Q: What does PET-OMat-S (machine-learned potential) give for Hf1 N2 Sc1 (P63/mmc) (remark: without LO-TO splitting)?
A: The highest zone-center phonon is 593 cm-1.

Q: What does LDA give for In2GaAlSb3As (P1) (-1% biaxial strain in the (001) plane)?
A: The energy relative to the unstrained cell is 1.507 meV/atom and the mean in-plane stress, positive in tension is -0.838 GPa.

Task: estimate the PET-OMAD-S (machine-learned potential) result for Co2 Ir1 Si3 (P4/mmm) (remark: without LO-TO splitting).
Answer: highest zone-center phonon 408 cm-1

Task: estimate the LDA result for Cd1 Cl6 Cs1 Y1 (P312).
Answer: elastic constant C33 9.80 GPa, elastic constant C44 8.07 GPa, Poisson's ratio (Hill average) 0.342, longitudinal speed of sound in a polycrystal 2.559 km/s, transverse speed of sound in a polycrystal 1.256 km/s and elastic Debye temperature 132.2 K

Task: estimate the HISS result for Fe1 La2 Mn1 O6 (R-3).
Answer: magnetic moment 0.7 μB/atom

Task: estimate the HSE06 result for Cu1 In1 (P63/mmc).
Answer: density of states within about 0.2 eV of the Fermi level 0.384 states/eV per atom and mean Fermi velocity 11.98 10⁵ m/s

Q: What does r²SCAN give for Ba1 O3 Sn2 (C2/c) (+0.75% shear strain between [001] and [010]) (remark: without LO-TO splitting)?
A: The highest zone-center phonon is 636 cm-1.

Task: estimate the PBEsol+SOC result for As1 Fe3 Ni3 Sb2 (P-6) (remark: not the ground state).
Answer: density of states within about 0.4 eV of the Fermi level 0.861 states/eV per atom, largest spin moment on one atom 2.474 μB and largest orbital moment on one atom, in size 0.084 μB

Q: What does SevenNet-0 (machine-learned potential) give for Ba4 H4 Se1 Te1 (Cmmm)?
A: The transverse speed of sound in a polycrystal is 1.610 km/s and the elastic Debye temperature is 179.9 K.

Q: What does rVV10 give for Bi2 Ge1 Se1 Te3 (R3m)?
A: The lowest optical phonon at the zone centre (negative if imaginary) is 32.38 cm⁻¹.

Task: estimate the N12 result for O1 Sr1 (P63/mmc) (started as wurtzite).
Answer: volume 20 Å³/atom
Measurements on O1 Sr1 (Fm-3m) find a volume of 17.18 Å³/atom (diffraction).

Q: What does LDA give for F5 K1 Zr1 (Immm) (remark: without LO-TO splitting)?
A: The highest zone-center phonon is 620 cm-1.

Q: What does LDA give for TeN2 (Fd-3m) (remark: without LO-TO splitting)?
A: The highest zone-center phonon is 1156 cm-1.

Q: What does vdW-DF3-opt1 give for pyrite-type SiO2 (Pa-3) (remark: without LO-TO splitting)?
A: The highest zone-center phonon is 804 cm-1.
When SiO2 (rutile (stishovite), P42/mnm) is measured, the highest zone-centre phonon is 967 cm⁻¹ (Raman scattering).

Q: What does PBEsol give for Al1 In1 O3 (R3m)?
A: The bulk modulus is 197 GPa.

Task: estimate the HISS result for Hf2 Nb1 Te6 (P-31m) (remark: doubtful: it includes the strain energy of another functional's geometry).
Answer: energy of mixing from HfTe2 and NbTe2 in the P-3m1 structure 56.47 meV/atom

Task: estimate the PET-OMat-S (machine-learned potential) result for B2 Ir3 Sr1 (P6/mmm).
Answer: shear modulus (Hill average) 126.7 GPa, Young's modulus (Hill average) 317.5 GPa, elastic constant C11 382.7 GPa, elastic constant C12 137.4 GPa, elastic constant C13 111.5 GPa and elastic constant C33 441.5 GPa

Q: What does HSE06 give for Mg1 Ta1 Zn2 (Fm-3m)?
A: The elastic constant C44 is 64.47 GPa and the Poisson's ratio (Hill average) is 0.386.

Task: estimate the BEEF-vdW result for orthorhombic Cu2GeSe3 (-0.5% biaxial strain in the (001) plane).
Answer: volume 23 Å³/atom
Measurements on unstrained Cu2GeSe3 (Cc) find a volume of 21.48 Å³/atom (293 K, diffraction).

Q: What does PBEsol give for Al1 As1 O4 (Cmcm)?
A: The elastic Debye temperature is 611.5 K.

Q: What does SCAN give for chalcopyrite CuBS2 (+1% uniaxial strain along [110], other dimensions held)?
A: The calculated smallest direct gap is 1.966 eV.
When CuBS2 (I-42d) is measured, the optical gap is 3.61 eV (at an unstated temperature, by diffuse reflectance, on a powder).

Q: What does BEEF-vdW give for Hg1 O1 (R3m) (remark: doubtful: it relaxed to a cell whose proportions differ from the given one's by over 8%)?
A: The volume is 19 Å³/atom.
When Hg1 O1 (Imm2) is measured, the volume is 16.13 Å³/atom (diffraction).

Q: What does SCAN+rVV10 give for Ga1 S1 Se1 Tl1 (C2/m) (+3% uniaxial strain along [100], other dimensions held)?
A: The energy relative to the unstrained cell is 5.661 meV/atom and the uniaxial stress, positive in tension is 2.458 GPa.

Q: What does HSE06 give for ordered GaAs0.2Sb0.8 (Cm)?
A: The formation energy is -0.3 eV/atom.

Task: estimate the PBEsol result for Ag2 Ge1 Mg1 S4 (P-42m) (remark: doubtful).
Answer: static dielectric constant 10

Q: What does AM05 give for LaCu2SiAs (I4mm)?
A: The formation energy is -0.7 eV/atom.

Q: What does rVV10 give for Hf2 S6 Se2 Sn1 Zr1 (Cm)?
A: The volume is 24 Å³/atom.

Q: What does OFR2 give for TiMoPtAl3 (Amm2)?
A: The formation energy is -0.6 eV/atom.

Q: What does PBEsol give for Ba2 Hf1 O6 Ta1 (Fm-3m)?
A: The lowest optical phonon at the zone centre (negative if imaginary) is 108.1 cm⁻¹, the electron-phonon coupling constant λ is 0.202 and the electrons' mean free path at 300 K is 14.35 nm.

Q: What does HSE06 give for N5 Ta2 Ti1 V2 (P3m1)?
A: The calculated band gap is 0.0 eV.

Q: What does MACE-MPA-0 (machine-learned potential) give for Ba2 Bi3 P1 Zn4 (C222) (remark: doubtful: it relaxed to a cell whose proportions differ from the given one's by over 8%)?
A: The transverse speed of sound in a polycrystal is 1.214 km/s and the elastic Debye temperature is 136.5 K.

Q: What does PBEsol give for In1 Sc2 Zn1 (Fm-3m) (on the lattice of Sc2ZnAl)?
A: The density of states within about 0.2 eV of the Fermi level is 0.778 states/eV per atom, the mean Fermi velocity is 2.543 10⁵ m/s, the Drude plasma energy (mean over directions) is 2.950 eV and the resistivity times mean free path, ρλ (mean over directions) is 17.41 10⁻¹⁶ Ω m².